DFT results

Measurements on bulk GeS0.5Se0.5 (alloy, Pnma) find a smallest direct gap of 1.38 eV (polarised absorption and photoreflectance). the (010) ordered GeS0.5Se0.5 surface (No. 8) (3.8 Å film) was studied in HSEsol, where its calculated smallest direct gap equals 2.074 eV.

In experiments on Te (P3121), the band gap is 0.33 eV (hexagonal). trigonal Te (P3121) was studied in LAK (remark: doubtful: the result may owe much to the strain of another method's geometry), where its calculated smallest direct gap equals 0.163 eV.

Experiment gives bulk CdSnO3 (ilmenite, R-3) a band gap of 3.07 eV. Within PBE, the (11-20) surface of ilmenite CdSnO3 (R-3) (11.0 Å film) is found to have a calculated smallest direct gap of 1.103 eV.

Within PBEsol, the (100) ordered Sn0.5Ge0.5O2 surface (No. 119) (5.9 Å film) is found to have a calculated smallest direct gap of 1.424 eV.